Calculated properties

## Cs₅SbSe₄Cl₂ [Amm2, no. 38]
r2SCAN+rVV10 results
calculated lowest direct energy gap with spin–orbit effects: 1.99 eV

## PtNa₂TeO₆ [P3̄1c, no. 163]
r²SCAN results
calculated lowest direct energy gap with spin–orbit effects: 2.58 eV

## sodium beryllium telluride Na₂BeTe₂ [Ibam, no. 72]
r2SCAN+rVV10 results
calculated lowest direct energy gap with spin–orbit effects: 2.66 eV

## Cs₃HIF [P2₁/m, no. 11]
r2SCAN+rVV10 results
calculated lowest direct energy gap with spin–orbit effects: 3.56 eV

## strontium zirconium tungsten oxide SrZrWO₆ [P3̄1c, no. 163]
r²SCAN results
calculated lowest direct energy gap with spin–orbit effects: 3.96 eV

## LaCaSrSbO₆ [P1̄, no. 2]
r²SCAN results
calculated lowest direct energy gap with spin–orbit effects: 4.62 eV

## Rb₂NaInBi₂ intermetallic [Ibam, no. 72]
r2SCAN+rVV10 results
calculated lowest direct energy gap with spin–orbit effects: 0.07 eV

## AgBi2InSe5 [Cmc21]
r2SCAN+rVV10 results
calculated lowest direct energy gap with spin–orbit effects: 0.64 eV

## C₁₂H₁₂BN₈Tl [P1̄, no. 2]
r2SCAN+rVV10 results
calculated lowest direct energy gap with spin–orbit effects: 4.37 eV

## potassium yttrium mercury chloride KYHgCl₆ [P3̄1c, no. 163]
r2SCAN+rVV10 results
calculated lowest direct energy gap with spin–orbit effects: 3.37 eV

## lead yttrium oxide PbY₂O₅ [Pbam, no. 55]
r²SCAN results
calculated lowest direct energy gap with spin–orbit effects: 1.63 eV

## RhSnTe [P21/c]
r²SCAN results
calculated lowest direct energy gap with spin–orbit effects: 0.46 eV

## TlCaGeBr5 [C2/c]
r2SCAN+rVV10 results
calculated lowest direct energy gap with spin–orbit effects: 3.33 eV

## Na₃VO₂(HIO₆)·5H₂O [P1̄, no. 2]
r2SCAN+rVV10 results
calculated lowest direct energy gap with spin–orbit effects: 3.33 eV

## CsKBi2O4 [C2]
r²SCAN results
calculated lowest direct energy gap with spin–orbit effects: 2.46 eV

## cesium thallium silver fluoride Cs₂Tl₃AgF₁₂ [R3̄m, no. 166]
r²SCAN results
calculated lowest direct energy gap with spin–orbit effects: 1.04 eV

## cesium bismuth oxide Cs₅BiO [Immm, no. 71]
r2SCAN+rVV10 results
calculated lowest direct energy gap with spin–orbit effects: 0.25 eV

## cesium actinium thorium selenide Cs₃Ac₃ThSe₈ [R3̄m, no. 166]
r2SCAN+rVV10 results
calculated lowest direct energy gap with spin–orbit effects: 2.59 eV

## MgI₂·8H₂O [Cmce, no. 64]
r2SCAN+rVV10 results
calculated lowest direct energy gap with spin–orbit effects: 4.22 eV

## strontium magnesium hafnium oxide SrMg₂Hf₂O₇ [I4/mmm, no. 139]
r²SCAN results
calculated lowest direct energy gap with spin–orbit effects: 4.65 eV

## strontium silver scandium telluride SrAgScTe₃ [C2/m, no. 12]
r2SCAN+rVV10 results
calculated lowest direct energy gap with spin–orbit effects: 0.54 eV

## V₂CsSbO₈ [P2₁/c, no. 14]
r²SCAN results
calculated lowest direct energy gap with spin–orbit effects: 3.40 eV

## WO₈P₂ [Pnma, no. 62]
r2SCAN+rVV10 results
calculated lowest direct energy gap with spin–orbit effects: 2.51 eV

## ordered Cs₀.₂₅K₀.₇₅Au [R3̄m, no. 166]
r²SCAN results
calculated lowest direct energy gap with spin–orbit effects: 1.24 eV

## T-YTaO4 [I41/a]
r²SCAN results
calculated lowest direct energy gap with spin–orbit effects: 5.21 eV
measured: YTaO4 (C2/c): band gap 5.0 eV (transmittance)

## scandium nickel platinum arsenide Sc₂NiPtAs₂ [Pm, no. 6]
r²SCAN results
calculated lowest direct energy gap with spin–orbit effects: 0.46 eV

## silver scandium tin telluride AgScSnTe₃ [P2₁/m, no. 11]
r2SCAN+rVV10 results
calculated lowest direct energy gap with spin–orbit effects: 0.85 eV

## potassium sodium bismuth bromide K₂NaBiBr₆ [P2₁/c, no. 14]
r2SCAN+rVV10 results
calculated lowest direct energy gap with spin–orbit effects: 2.86 eV

## RhCa₂SbO₆ [P2₁/c, no. 14]
r²SCAN results
calculated lowest direct energy gap with spin–orbit effects: 1.22 eV

## CH₂ClI [Pna2₁, no. 33]
r2SCAN+rVV10 results
calculated lowest direct energy gap with spin–orbit effects: 3.64 eV

## Au₂Sr₆N₃Cl [P3̄m1, no. 164]
r²SCAN results
calculated lowest direct energy gap with spin–orbit effects: 0.77 eV

## CePaAsN2 [I4mm]
r²SCAN results
calculated lowest direct energy gap with spin–orbit effects: 0.30 eV